Relaxed structures from a DFT study of Fe on Mg's site in MgAl2O4 (Fd-3m)

They can include metastable forms and reference structures, such as a clean host or a free molecule. Learned potentials proposed many of the starting structures, and made any amorphous part.

A periodic cell (Al24FeMg11O48, charge -1, atomic moments summing to 2.8 μB), relaxed in r2SCAN with forces of up to 0.10 eV/Å left:
84
Lattice="-8.0847 -4.0424 4.0424 -4.0424 4.0424 8.0847 -4.0424 8.0847 -4.0424" pbc="T T T"
Al -4.043 6.074 -2.022
Al -6.063 8.077 -2.016
O -5.973 6.156 -1.901
O -9.937 3.88 -0.173
O -4.164 6.154 -0.091
O -5.973 7.964 -0.091
Al -2.014 2.023 -0.006
Al -8.089 4.036 -0.006
Al -6.068 6.058 0.004
O -3.936 1.911 0.107
O -6.169 4.144 0.111
O -7.967 5.945 0.112
Mg -7.064 1.01 1.004
Fe -11.118 5.042 1.005
Mg -7.076 9.099 1.006
O -3.949 0.099 1.919
O -10.216 1.908 1.906
O -2.147 1.907 1.913
O -7.961 4.145 1.913
O -6.176 5.949 1.919
Al -4.045 2.012 2.021
Al -6.064 4.04 2.018
Al -8.092 6.065 2.025
Al -10.097 8.078 2.026
O -8.199 -0.091 2.108
O -5.951 2.129 2.129
O -4.153 3.929 2.13
O -8.175 7.995 2.135
O -12.295 3.88 2.186
O -9.94 6.222 2.183
Mg -9.115 3.047 3.008
Mg -5.059 7.079 3.031
Mg -5.075 -1.037 3.055
O -8.25 -1.86 3.872
O -10.015 -0.091 3.923
O -4.154 2.13 3.929
O -5.949 3.93 3.93
O -9.988 7.995 3.947
Al -8.089 -0.005 4.034
Al -6.066 2.023 4.043
Al -12.128 4.036 4.034
Al -4.033 4.038 4.037
Al -10.097 6.065 4.03
O -8.171 6.181 3.951
Al -8.083 8.089 4.039
O -7.978 1.92 4.145
O -6.172 8.203 4.148
O -7.972 9.993 4.15
O -6.173 0.123 4.151
O -10.209 4.145 4.161
O -12.01 5.946 4.156
Mg -11.116 9.099 5.047
Mg -11.118 1.01 5.059
Mg -7.073 5.043 5.05
O -7.971 0.123 5.949
O -3.93 4.148 5.934
O -10.203 5.95 5.947
O -6.166 1.92 5.957
O -12.012 4.143 5.953
O -7.974 8.203 5.95
Al -8.079 2.023 6.057
Al -10.105 4.04 6.058
Al -12.119 6.058 6.054
O -14.023 6.157 6.149
O -5.973 6.183 6.149
Al -14.138 8.077 6.059
O -9.993 2.128 6.171
O -8.193 3.93 6.174
O -12.214 7.964 6.15
Mg -9.067 -1.037 7.048
Mg -5.03 3.053 7.093
Mg -9.091 7.079 7.064
O -8.193 2.13 7.969
O -9.992 3.929 7.969
O -12.213 6.155 7.958
Al -10.101 2.012 8.078
Al -8.085 4.038 8.089
Al -14.145 6.074 8.079
O -10.204 0.099 8.174
O -12.015 1.911 8.187
O -6.188 4.148 8.192
O -10.21 1.907 9.976
Al -12.129 2.023 10.108
Al -14.15 4.049 10.1

A periodic cell (Al24FeMg11O48, net moment 4 μB), relaxed in DD-RSH-CAM with forces of up to 0.14 eV/Å left:
84
Lattice="-8.0847 -4.0424 4.0424 -4.0424 4.0424 8.0847 -4.0424 8.0847 -4.0424" pbc="T T T"
Al -4.046 6.054 -2.022
Al -6.069 8.075 -2.02
O -5.956 6.165 -1.906
O -9.972 3.899 -0.136
O -4.16 6.165 -0.111
O -5.954 7.965 -0.113
Al -2.026 2.026 -0.004
Al -8.078 4.032 -0.007
Al -6.065 6.06 -0.002
O -3.928 1.907 0.115
O -6.176 4.152 0.113
O -7.972 5.943 0.113
Mg -7.068 1.009 1.007
Fe -11.114 5.051 1.008
Mg -7.073 9.094 1.004
O -3.929 0.113 1.904
O -10.22 1.901 1.904
O -2.134 1.902 1.904
O -7.971 4.156 1.902
O -6.175 5.948 1.904
Al -4.042 2.021 2.022
Al -6.062 4.041 2.02
Al -8.077 6.067 2.02
O -8.2 -0.107 2.127
O -5.948 2.136 2.133
O -4.155 3.928 2.134
O -8.192 7.978 2.136
O -12.257 3.899 2.151
O -9.972 6.204 2.151
Mg -5.054 -1.013 3.033
Mg -9.098 3.032 3.024
Mg -5.05 7.072 3.028
O -8.215 -1.882 3.907
O -9.997 -0.106 3.922
O -4.155 2.137 3.926
O -5.948 3.929 3.925
O -8.195 6.179 3.928
O -9.987 7.977 3.93
Al -8.086 0.008 4.038
Al -6.061 2.025 4.039
Al -12.129 4.033 4.045
Al -4.041 4.042 4.039
Al -10.103 6.065 4.045
Al -8.082 8.082 4.041
O -12.009 5.944 4.15
O -6.176 0.121 4.152
O -7.969 1.909 4.152
O -10.221 4.155 4.151
O -6.174 8.197 4.151
O -7.968 9.986 4.153
Mg -7.073 5.052 5.049
Mg -11.119 9.094 5.048
Mg -11.116 1.01 5.055
O -7.97 0.121 5.948
O -6.175 1.909 5.947
O -12.009 4.152 5.946
O -3.923 4.156 5.947
O -10.218 5.948 5.947
O -7.971 8.197 5.949
Al -6.059 0.009 6.062
Al -8.083 2.025 6.061
Al -10.102 4.042 6.06
Al -12.125 6.059 6.057
Al -14.143 8.076 6.054
Al -6.064 8.082 6.059
O -9.99 2.136 6.175
O -8.197 3.929 6.174
O -14.029 6.166 6.168
O -5.951 6.178 6.171
O -12.235 7.965 6.169
Mg -9.09 -1.014 7.067
Mg -5.047 3.034 7.076
Mg -9.095 7.072 7.072
O -8.197 2.137 7.967
O -9.989 3.928 7.968
O -12.233 6.164 7.963
Al -10.101 2.021 8.081
Al -8.083 4.042 8.081
Al -14.143 6.053 8.079
O -10.218 0.113 8.193
O -12.008 1.907 8.194
O -6.176 4.157 8.199
O -10.218 1.903 9.989
Al -12.127 2.024 10.097

A periodic cell (Al24FeMg11O48, charge -1, net moment 3 μB), relaxed in DD-RSH-CAM with forces of up to 0.15 eV/Å left:
84
Lattice="-8.0847 -4.0424 4.0424 -4.0424 4.0424 8.0847 -4.0424 8.0847 -4.0424" pbc="T T T"
Al -4.05 6.069 -2.017
Al -6.061 8.072 -2.01
O -5.975 6.154 -1.895
O -9.923 3.862 -0.184
O -4.171 6.153 -0.09
O -5.974 7.956 -0.091
Al -2.016 2.029 -0.01
Al -8.087 4.031 -0.011
Al -6.071 6.056 0.005
O -3.934 1.903 0.114
O -6.176 4.146 0.118
O -7.969 5.941 0.118
Mg -7.062 1.01 1.001
Fe -11.112 5.05 1.007
Mg -7.076 9.098 1.005
O -3.94 0.106 1.91
O -10.222 1.907 1.9
O -2.148 1.902 1.906
O -7.962 4.151 1.907
O -6.177 5.942 1.915
Al -4.044 2.016 2.022
Al -6.067 4.04 2.02
Al -8.089 6.069 2.028
Al -10.093 8.081 2.03
O -8.205 -0.089 2.107
O -5.947 2.133 2.132
O -4.159 3.926 2.136
O -8.174 7.995 2.144
O -12.307 3.863 2.198
O -9.926 6.24 2.196
Mg -9.113 3.045 3.009
Mg -5.054 7.077 3.03
Mg -5.072 -1.034 3.052
O -8.262 -1.845 3.862
O -10.017 -0.089 3.917
O -4.156 2.135 3.925
O -5.95 3.925 3.927
O -8.174 6.19 3.948
O -9.979 7.995 3.948
Al -8.094 -0.004 4.029
Al -6.062 2.022 4.041
Al -12.133 4.031 4.035
Al -4.039 4.038 4.038
Al -10.095 6.068 4.033
Al -8.078 8.095 4.045
O -6.172 8.204 4.149
O -6.179 0.127 4.156
O -7.971 1.916 4.152
O -10.215 4.151 4.159
O -12.004 5.941 4.154
O -7.966 9.994 4.156
Mg -7.074 5.047 5.049
Mg -11.117 9.098 5.047
Mg -11.122 1.01 5.061
O -7.966 0.127 5.944
O -6.173 1.918 5.95
O -12.004 4.145 5.947
O -3.922 4.156 5.933
O -10.207 5.942 5.944
O -7.973 8.204 5.95
Al -8.082 2.023 6.06
Al -10.103 4.04 6.055
Al -12.117 6.055 6.052
O -14.017 6.154 6.147
O -12.214 7.956 6.148
Al -14.133 8.071 6.061
Al -6.068 8.094 6.055
O -9.991 2.133 6.176
O -8.196 3.925 6.173
O -5.972 6.188 6.151
Mg -9.07 -1.035 7.05
Mg -5.031 3.053 7.091
Mg -9.093 7.077 7.068
O -8.198 2.134 7.967
O -9.986 3.926 7.964
O -12.212 6.153 7.951
Al -10.101 2.016 8.079
Al -8.084 4.038 8.084
Al -14.139 6.069 8.073
O -10.213 0.106 8.183
O -12.008 1.902 8.189
O -6.19 4.156 8.2
O -10.218 1.901 9.975
Al -12.133 2.029 10.108

A periodic cell (Al24FeMg11O48, charge -2, net moment 2 μB), relaxed in DD-RSH-CAM:
84
Lattice="-8.0847 -4.0424 4.0424 -4.0424 4.0424 8.0847 -4.0424 8.0847 -4.0424" pbc="T T T"
Al -4.025 6.092 -2.005
Al -6.12 8.042 -1.994
O -5.963 6.146 -1.872
O -9.959 3.896 -0.158
O -4.143 6.162 -0.091
O -5.965 7.961 -0.089
Al -2.065 1.904 -0.004
Al -8.111 4.057 -0.004
Al -6.065 6.063 0.007
O -3.982 1.877 0.112
O -6.187 4.158 0.114
O -7.955 5.958 0.129
Fe -11.216 5.54 0.907
Mg -7.09 0.975 1.049
Mg -7.086 9.136 0.985
O -2.242 1.826 1.913
O -10.176 1.876 1.947
O -7.97 4.176 1.912
O -6.174 5.957 1.91
Al -10.073 -0.035 2.05
O -4.07 0.067 1.967
Al -4.097 1.967 2.018
Al -6.07 4.045 2.004
Al -8.076 6.094 2.026
O -5.985 2.155 2.129
O -4.168 3.918 2.076
O -8.15 -0.215 2.209
O -12.281 3.896 2.163
O -9.925 6.264 2.197
O -8.142 8.024 2.179
Mg -9.096 3.059 3.027
Mg -5.05 7.083 3.021
Mg -5.253 -1.1 3.144
O -8.497 -2.692 3.626
O -4.152 2.152 3.876
O -5.942 3.961 3.891
Al -3.974 4.009 3.948
O -8.18 6.205 3.942
O -9.914 -0.215 3.972
Al -12.126 4.056 4.012
Al -10.096 6.094 4.047
O -9.943 8.023 3.981
Al -6.035 2.109 4.087
Al -8.047 8.115 4.075
Al -7.965 0.002 4.157
O -7.951 1.955 4.171
O -10.211 4.176 4.153
O -11.993 5.958 4.168
O -6.14 8.22 4.173
O -7.935 10.016 4.187
O -6.065 0.301 4.256
Mg -11.073 0.975 5.032
Mg -7.096 5.038 5.026
Mg -11.137 9.136 5.036
O -3.846 4.025 5.758
O -12.008 4.158 5.936
O -10.212 5.957 5.948
O -6.11 2.077 6.013
Al -14.116 8.042 6.003
O -7.949 8.219 5.983
Al -5.992 0.138 6.131
O -7.866 0.3 6.057
Al -8.035 2.108 6.087
O -9.993 2.155 6.138
Al -10.119 4.045 6.052
Al -12.116 6.063 6.057
O -6.031 6.2 6.091
O -8.231 3.96 6.18
O -13.995 6.147 6.159
O -12.211 7.961 6.158
Mg -8.979 -1.1 6.869
Mg -9.101 7.083 7.073
Mg -4.934 3.277 7.189
Al -10.105 1.966 8.026
O -8.246 2.151 7.971
O -10.047 3.918 7.954
O -12.214 6.163 7.979
O -10.155 0.067 8.052
O -12.011 1.877 8.14
Al -8.175 4.009 8.148
Al -14.127 6.092 8.098
O -6.365 4.025 8.277
O -10.21 1.826 9.881
Al -12.126 1.904 10.058

A periodic cell (Al24FeMg11O48, charge -2, net moment 4 μB), relaxed in DD-RSH-CAM with forces of up to 0.17 eV/Å left:
84
Lattice="-8.0847 -4.0424 4.0424 -4.0424 4.0424 8.0847 -4.0424 8.0847 -4.0424" pbc="T T T"
Al -4.025 6.095 -2.012
Al -6.117 8.049 -2
O -5.964 6.155 -1.867
O -9.964 3.908 -0.151
O -4.149 6.178 -0.097
O -5.967 7.966 -0.091
Al -2.061 1.898 -0.034
Al -8.109 4.06 -0.003
Al -6.071 6.068 0.008
O -3.977 1.876 0.113
O -6.187 4.163 0.11
O -7.976 5.963 0.128
Fe -11.232 5.467 0.89
Mg -7.105 0.986 1.047
Mg -7.091 9.138 0.993
O -2.189 1.845 1.894
O -10.18 1.89 1.942
O -7.968 4.169 1.916
O -6.174 5.957 1.909
Al -10.074 -0.029 2.049
O -4.056 0.097 1.975
Al -4.08 1.985 2.009
Al -6.071 4.041 2.003
Al -8.072 6.089 2.037
O -5.978 2.155 2.122
O -4.162 3.926 2.07
Al -10.03 8.208 2.093
O -8.174 -0.211 2.16
O -12.274 3.908 2.158
O -9.911 6.242 2.211
O -8.135 8.016 2.188
Mg -9.082 3.043 3.041
Mg -5.053 7.088 3.03
Mg -5.197 -1.05 3.112
O -8.545 -2.835 3.578
O -9.962 -0.211 3.949
O -4.124 2.156 3.857
O -5.937 3.955 3.888
Al -3.97 4.009 3.941
Al -12.125 4.06 4.014
O -8.169 6.204 3.953
O -9.934 8.016 3.988
Al -6.021 2.098 4.087
O -11.995 5.963 4.146
Al -10.085 6.089 4.05
Al -8.046 8.121 4.077
Al -7.953 -0.055 4.169
O -7.939 1.929 4.184
O -10.206 4.169 4.154
O -6.147 8.232 4.169
O -7.943 10.029 4.18
O -6.006 0.296 4.261
Mg -11.075 0.986 5.017
Mg -7.095 5.026 5.028
Mg -11.129 9.138 5.031
O -3.829 4.001 5.726
O -12.012 4.163 5.935
O -10.213 5.957 5.948
O -6.108 2.072 6.015
Al -14.122 8.048 6.005
O -7.954 8.232 5.975
O -7.861 0.296 6.116
Al -8.035 2.098 6.101
O -10.001 2.155 6.144
Al -10.12 4.04 6.051
Al -12.115 6.068 6.052
O -6.04 6.204 6.083
O -8.234 3.955 6.185
O -13.99 6.155 6.158
O -12.214 7.966 6.155
Mg -9.011 -1.05 6.926
Mg -9.092 7.088 7.069
Mg -4.95 3.287 7.172
Al -10.113 1.985 8.043
O -8.266 2.156 7.998
O -10.052 3.926 7.96
O -12.219 6.178 7.973
O -10.147 0.097 8.067
O -12.009 1.876 8.146
Al -14.135 6.095 8.098
Al -8.182 4.009 8.152
O -6.396 4.001 8.293
O -10.228 1.845 9.933
Al -12.156 1.898 10.061

A periodic cell (Al24FeMg11O48, charge -3, net moment 1 μB), relaxed in DD-RSH-CAM with forces of up to 0.19 eV/Å left:
84
Lattice="-8.0847 -4.0424 4.0424 -4.0424 4.0424 8.0847 -4.0424 8.0847 -4.0424" pbc="T T T"
Al -4.028 6.093 -2.011
Al -6.139 8.034 -1.986
O -5.977 6.133 -1.865
O -9.947 3.886 -0.181
O -4.157 6.158 -0.091
O -5.98 7.948 -0.08
Al -2.026 1.91 0.025
Al -8.119 4.05 -0.011
Al -6.08 6.057 0.008
O -3.989 1.875 0.123
O -6.194 4.153 0.112
O -7.973 5.95 0.13
Fe -11.287 5.686 0.837
Mg -7.106 9.137 0.978
Mg -7.096 0.978 1.051
O -2.262 1.813 1.938
O -10.18 1.888 1.941
O -7.975 4.166 1.911
O -6.184 5.952 1.909
O -4.105 0.067 1.984
Al -4.106 1.964 2.024
Al -6.074 4.043 2.005
Al -8.096 6.084 2.024
Al -10.064 -0.033 2.059
O -5.99 2.161 2.131
O -4.174 3.928 2.065
Al -10.02 8.236 2.103
O -8.177 -0.205 2.152
O -12.307 3.883 2.178
O -9.941 6.268 2.181
O -8.13 8.016 2.195
Mg -9.082 3.037 3.04
Mg -5.05 7.078 3.027
Mg -5.312 -1.101 3.17
O -8.517 -2.83 3.606
O -9.971 -0.205 3.945
O -4.141 2.174 3.869
O -5.94 3.975 3.887
Al -3.959 4.017 3.935
O -8.182 6.193 3.94
Al -12.132 4.052 4.006
Al -10.098 6.084 4.026
O -9.927 8.016 3.993
Al -6.026 2.127 4.112
O -10.21 4.167 4.147
Al -8.043 8.116 4.079
Al -7.899 -0.12 4.224
O -7.925 1.957 4.197
O -11.993 5.952 4.151
O -6.148 8.218 4.168
O -7.939 10.021 4.182
O -5.977 0.352 4.304
Mg -11.073 0.979 5.025
Mg -7.086 5.041 5.037
Mg -11.142 9.139 5.016
O -3.813 4.01 5.731
O -12.011 4.154 5.93
O -10.214 5.952 5.938
O -6.089 2.133 6.033
Al -10.118 4.042 6.048
Al -12.116 6.058 6.044
Al -14.106 8.031 5.987
O -7.955 8.217 5.974
O -7.818 0.352 6.146
Al -8.01 2.128 6.096
O -9.991 2.161 6.131
O -13.989 6.13 6.144
O -6.027 6.2 6.096
O -12.2 7.95 6.14
O -8.236 3.975 6.183
Mg -8.953 -1.098 6.813
Mg -9.096 7.079 7.071
Mg -4.92 3.316 7.201
O -10.056 3.929 7.948
O -10.14 0.069 8.021
Al -10.097 1.965 8.015
O -8.253 2.175 7.981
O -12.212 6.156 7.967
O -11.998 1.874 8.135
Al -14.132 6.094 8.093
Al -8.186 4.018 8.165
O -6.39 4.009 8.307
O -10.186 1.81 9.859
Al -12.099 1.911 10.097

A periodic cell (Al24FeMg11O48, charge -4, net moment 2 μB), relaxed in DD-RSH-CAM:
84
Lattice="-8.0847 -4.0424 4.0424 -4.0424 4.0424 8.0847 -4.0424 8.0847 -4.0424" pbc="T T T"
Al -4.051 6.084 -2.034
Al -6.109 8.045 -1.982
O -5.975 6.126 -1.908
O -9.927 3.867 -0.194
O -4.173 6.133 -0.096
O -6 7.925 -0.077
Al -2.002 1.92 0.02
Al -8.068 4.003 -0.043
O -6.105 4.141 0.037
Al -6.068 6.025 -0.025
O -3.938 1.901 0.139
O -7.923 5.881 0.088
Fe -11.119 5.805 1.003
Mg -7.141 9.097 0.996
Mg -7.089 1.046 1.1
O -7.784 4.024 1.806
O -10.216 1.907 1.906
O -2.181 1.854 1.928
Al -5.98 4.045 1.94
O -6.165 5.934 1.88
Al -10.092 -0.013 2.03
O -4.032 0.1 2.02
Al -4.039 1.997 2.045
Al -8.102 5.947 2.002
O -5.889 2.203 2.093
O -4.089 3.963 2.079
O -8.231 7.904 2.122
O -8.192 -0.163 2.162
O -12.316 3.867 2.195
O -9.728 5.291 2.394
Mg -9.219 3.311 2.903
Mg -5.088 7.037 3.065
Mg -5.272 -1.058 3.255
O -8.462 -2.774 3.661
O -9.96 -0.163 3.93
O -4.106 2.209 3.887
O -5.883 4.052 3.852
O -10.001 7.904 3.892
Al -3.922 4.046 3.955
Al -10.121 5.947 4.021
O -8.139 6.19 3.984
Al -8.105 8.066 4.017
Al -7.992 0.096 4.13
O -6.106 0.513 4.126
O -8.007 2.145 4.115
Al -6.064 2.252 4.079
Al -12.166 4.003 4.054
O -7.984 9.992 4.139
O -12.034 5.881 4.199
O -6.182 8.214 4.151
O -10.316 4.024 4.339
Mg -11.023 1.046 5.033
Mg -11.127 9.097 4.981
Mg -7.065 5.024 5.057
O -3.815 4.042 5.756
O -7.971 8.214 5.94
Al -6.172 -0.024 5.951
O -7.996 0.513 6.016
O -6.161 2.265 5.962
O -12.086 4.142 6.018
O -10.242 5.934 5.958
Al -14.104 8.045 6.014
Al -8.043 2.252 6.059
Al -10.182 4.045 6.143
Al -12.148 6.025 6.054
O -14.031 6.125 6.147
O -6.005 6.203 6.117
O -12.2 7.925 6.122
O -10.03 2.203 6.234
O -8.27 4.052 6.24
Mg -8.867 -1.058 6.85
Mg -9.057 7.037 7.034
Mg -4.931 3.332 7.192
O -12.218 6.133 7.95
O -8.235 2.209 8.016
O -10.043 3.963 8.033
O -10.102 0.1 8.09
Al -10.077 1.997 8.084
Al -14.156 6.085 8.072
O -11.983 1.901 8.184
Al -8.167 4.046 8.2
O -6.366 4.042 8.307
O -10.194 1.854 9.942
Al -12.102 1.92 10.12

A periodic cell (Al24FeMg11O48, charge -4), relaxed in DD-RSH-CAM:
84
Lattice="-8.0847 -4.0424 4.0424 -4.0424 4.0424 8.0847 -4.0424 8.0847 -4.0424" pbc="T T T"
Al -4.055 6.059 -1.996
Al -6.207 7.935 -1.89
O -5.979 6.045 -1.768
O -10.005 3.914 -0.194
O -4.154 6.124 -0.053
Al -8.157 4.047 -0.018
O -6.006 7.875 -0.01
O -6.204 4.108 0.14
O -8.018 5.921 0.135
Al -6.088 5.999 0.067
O -3.939 1.82 0.17
Al -1.78 1.885 0.357
Fe -11.698 5.289 0.836
Mg -7.061 1.044 0.958
Mg -7.132 9.119 0.981
O -10.25 1.924 1.903
O -8.008 4.145 1.911
O -6.215 5.923 1.938
O -8.222 0.031 2.005
O -4.211 0.016 2.021
Al -6.097 4.021 2.029
Al -8.161 6.059 2.02
Al -4.163 1.903 2.068
O -6.009 2.157 2.14
O -4.191 3.891 2.078
O -2.386 1.685 2.155
O -12.339 3.85 2.228
O -10.006 6.237 2.16
O -8.179 7.993 2.178
Mg -9.121 3.017 3.024
Mg -5.381 -1.144 3.138
Mg -5.078 7.072 3.062
O -7.276 -1.551 3.498
O -9.919 -0.145 3.888
O -4.211 2.174 3.941
O -5.961 3.966 3.894
O -8.216 6.179 3.938
Al -12.145 4.016 4.049
Al -3.986 4.017 3.957
Al -10.13 6.074 4.008
O -9.978 8.008 3.974
Al -7.996 -0.049 4.122
Al -6.055 2.104 4.135
Al -8.084 8.113 4.057
O -6.207 8.278 4.089
O -7.946 1.964 4.173
O -10.227 4.155 4.153
O -12.014 5.923 4.171
O -8.007 10.009 4.187
O -6.032 0.314 4.301
Mg -11.073 0.934 5.035
Mg -11.15 9.187 5.013
Mg -7.05 5.074 5.06
O -3.847 4.129 5.794
O -10.217 5.95 5.945
O -5.825 6.273 5.85
O -7.867 0.283 6.02
O -6.127 2.104 6.028
Al -10.103 4.042 6.043
O -12.024 4.149 5.952
Al -12.132 6.066 6.042
O -7.95 8.178 5.964
Al -6.026 0.096 6.117
Al -8.022 2.101 6.061
O -9.992 2.154 6.083
O -14.029 6.161 6.122
O -12.207 7.946 6.132
O -8.212 3.972 6.171
Mg -8.958 -1.185 6.793
Mg -9.058 7.036 7.103
Mg -4.993 3.385 7.262
Al -10.087 1.908 7.949
O -8.279 2.099 7.887
O -10.035 3.931 7.909
O -12.252 6.191 7.938
O -10.181 0 7.989
O -11.946 1.87 8.062
Al -14.198 6.119 8.065
Al -8.18 3.972 8.184
O -6.457 3.696 8.481
O -10.057 1.772 9.732
Al -10.075 -0.03 10.001
Al -12.075 1.996 10.047
Al -14.079 4.031 10.07

A periodic cell (Al24FeMg11O48, charge -4, net moment 4 μB), relaxed in DD-RSH-CAM with forces of up to 0.14 eV/Å left:
84
Lattice="-8.0847 -4.0424 4.0424 -4.0424 4.0424 8.0847 -4.0424 8.0847 -4.0424" pbc="T T T"
Al -4.089 6.071 -1.996
Al -6.246 7.963 -1.87
O -5.997 6.071 -1.768
O -9.977 3.954 -0.19
Al -8.113 4.048 0
O -4.171 6.118 -0.041
O -6.006 7.9 -0.005
Al -1.953 1.695 0.093
Al -6.084 6.009 0.09
O -6.19 4.122 0.16
O -8.012 5.925 0.16
O -4.274 1.744 0.273
Mg -6.966 1.132 0.933
Fe -11.552 5.202 0.879
Mg -7.117 9.094 1.042
Al -9.984 0.105 1.941
O -10.31 2.006 1.892
O -7.989 4.15 1.932
O -2.377 1.748 2.027
O -6.202 5.937 1.973
O -4.158 -0.018 2.07
O -8.207 0.439 2.135
Al -4.184 1.904 2.082
O -4.178 3.866 2.091
Al -6.08 4.045 2.085
Al -8.125 6.049 2.068
O -6.016 2.188 2.245
O -9.993 6.195 2.167
O -8.219 7.981 2.174
O -12.346 3.855 2.259
Mg -9.092 3.001 3.024
Mg -5.379 -1.152 3.139
Mg -5.112 7.015 3.288
O -7.391 -1.525 3.436
O -9.898 -0.154 3.857
Al -7.996 0.11 3.93
Al -3.958 3.97 3.949
O -4.177 2.14 3.967
O -5.916 3.986 3.972
Al -10.109 6.046 4.045
O -8.201 6.19 3.978
O -10.009 7.983 3.959
Al -8.107 8.142 4.049
O -6.27 8.424 4.019
Al -6.052 2.121 4.147
Al -12.152 3.992 4.097
O -7.934 2.016 4.221
O -10.238 4.125 4.166
O -12.018 5.902 4.172
O -8.08 10.08 4.172
O -6.06 0.306 4.261
Mg -11.081 0.898 5.02
Mg -11.13 9.149 5.04
Mg -6.917 5.189 5.315
O -5.511 6.571 5.331
O -3.82 4.088 5.83
O -7.93 0.162 5.917
Al -14.064 8.027 5.939
O -7.954 8.217 5.944
O -6.165 2.008 6.042
O -12.041 4.118 5.993
O -10.23 5.925 5.959
Al -6.066 0.048 6.088
O -9.968 2.083 6.075
Al -8.059 2.055 6.052
Al -10.122 3.995 6.057
Al -12.126 6.038 6.065
O -14.019 6.184 6.128
O -12.185 7.939 6.145
O -8.263 3.919 6.202
Mg -9.021 -1.2 6.838
Mg -5.122 3.293 7.143
Mg -9.041 7.03 7.083
Al -10.05 1.863 7.936
O -8.239 2.052 7.898
O -10.081 3.821 7.94
O -12.24 6.215 7.94
O -10.127 -0.066 8.038
O -11.83 1.747 7.986
Al -14.227 6.176 8.055
Al -8.225 3.954 8.16
O -6.452 3.792 8.482
O -10.059 1.749 9.745
Al -12.021 1.89 9.952

A periodic cell (Al24FeMg11O48, charge -3, net moment 3 μB), relaxed in DD-RSH-CAM with forces of up to 0.21 eV/Å left:
84
Lattice="-8.0847 -4.0424 4.0424 -4.0424 4.0424 8.0847 -4.0424 8.0847 -4.0424" pbc="T T T"
Al -4.028 6.101 -2.012
O -5.972 6.145 -1.86
O -9.961 3.906 -0.166
O -4.152 6.179 -0.093
O -5.974 7.96 -0.084
Al -2.039 1.911 0.009
Al -8.116 4.065 -0.006
Al -6.072 6.064 0.012
O -3.994 1.867 0.116
O -6.191 4.159 0.114
O -7.962 5.959 0.134
Fe -11.269 5.554 0.855
Mg -7.098 0.983 1.04
Mg -7.101 9.146 0.98
O -2.264 1.814 1.927
O -10.182 1.902 1.94
O -7.97 4.168 1.918
O -6.176 5.957 1.914
O -4.112 0.064 1.992
Al -4.109 1.959 2.016
Al -6.072 4.042 2.007
Al -8.078 6.092 2.037
O -8.188 -0.196 2.127
Al -10.069 -0.027 2.054
Al -2.103 -0.045 2.054
O -5.993 2.158 2.128
O -4.177 3.923 2.061
Al -10.01 8.233 2.113
O -12.289 3.905 2.162
O -9.907 6.254 2.216
O -8.12 8.027 2.203
Mg -9.072 3.033 3.05
Mg -5.05 7.088 3.036
Mg -5.313 -1.102 3.173
O -8.571 -2.882 3.552
O -9.995 -0.196 3.934
O -4.139 2.168 3.858
O -5.938 3.967 3.888
Al -3.951 4.011 3.927
Al -12.128 4.065 4.007
Al -10.086 6.092 4.044
O -8.166 6.2 3.957
O -9.92 8.027 4.003
Al -6.024 2.12 4.107
Al -8.037 8.12 4.085
Al -7.907 -0.123 4.216
O -7.927 1.929 4.196
O -10.204 4.168 4.153
O -11.989 5.96 4.161
O -6.149 8.237 4.164
O -7.941 10.03 4.181
O -5.964 0.344 4.317
Mg -11.083 0.983 5.024
Mg -7.084 5.034 5.039
Mg -11.142 9.147 5.021
O -3.804 3.985 5.714
O -12.009 4.159 5.932
O -10.209 5.957 5.946
O -6.093 2.122 6.029
O -7.959 8.237 5.973
Al -8.016 2.12 6.098
O -9.994 2.158 6.129
Al -10.116 4.042 6.05
Al -12.111 6.065 6.051
O -6.04 6.214 6.083
O -12.205 7.96 6.148
O -7.806 0.344 6.158
O -8.235 3.967 6.184
O -13.983 6.144 6.15
Mg -8.95 -1.101 6.81
Mg -9.087 7.089 7.072
Mg -4.945 3.3 7.177
O -10.061 3.924 7.945
O -10.131 0.065 8.012
Al -10.107 1.959 8.013
O -8.264 2.168 7.983
O -12.214 6.178 7.971
O -12.006 1.867 8.129
Al -14.134 6.102 8.095
Al -8.195 4.011 8.172
O -6.408 3.985 8.318
O -10.195 1.813 9.858
Al -10.068 -0.046 10.02
Al -12.113 1.911 10.084
